Calculated properties

Calculations on Nb2V3Fe (R-3m) (+3% biaxial strain in the (0001) plane) with SevenNet-l3i5 (machine-learned potential) yield a V/N of 14.8 A^3/atom. With BEEF-vdW, we obtain for Ca3 O1 Si1 (Imma) (ε_[010] = -3.6%, uniaxial) a V/N of 20.8 A^3/atom. Experiment gives unstrained Ca3 O1 Si1 (Pnma) a volume of 20.98 Å³/atom (diffraction). With rVV10, we obtain for Hf1 S3 Se5 V3 (Pm) a V/N of 21.1 A^3/atom. With PBEsol, we obtain for Cu2 In2 S1 Se1 Te2 (C2) a V/N of 25.8 A^3/atom.